First-principles data

| Compound | Symmetry | Case | lab value | Functional | Result |
|---|---|---|---|---|---|
| Bi₂Sn₂Te₅ | P3̄m1 | - | - | r²SCAN+rVV10 | density 7.08 g/cm^3; decomposition energy ΔE_d (compound minus competing phases) 0 meV per atom; cohesive energy per atom 2.98 eV per atom |
| hexagonal magnesium boronitride | - | - | - | r²SCAN+rVV10, with faces that a learned potential relaxed and DFT didn't | E_f (5 nm NP, from slabs relaxed by MLIP, not DFT) -0.921 eV per atom |
| Mg₃ZnTe₄ | Pmn2₁ | - | - | DD-r²SCANH with spin-orbit coupling | computed E_gap 3.4 eV |
| CuTaO3 | Cmcm | - | CuTaO3 (R-3c): band gap 2.23 eV (powder, diffuse reflectance) | DFT-HSE06 | computed direct band gap 2.02 eV; density 8.75 g/cm^3; decomposition energy ΔE_d (compound minus competing phases) 116 meV per atom |
| Y6Bi17NiO36 | P1 | - | - | DFT-HSE06 | computed direct band gap 1.83 eV |
| Bi₄Te₃Se₃ | R3m | interstitial Ga atom (Gaᵢ) | - | r²SCAN+rVV10, against HSE06's band edges | deepest defect level measured from the nearest band edge 0.16 eV |
| YHf₂N₃ | P3̄m1 | - | - | r²SCAN+rVV10 | bulk elastic modulus 246 GPa |
| SrCa₇V₈O₁₆ | C2 | - | - | DFT-r2SCAN | mean atomic volume 12 Å3/atom |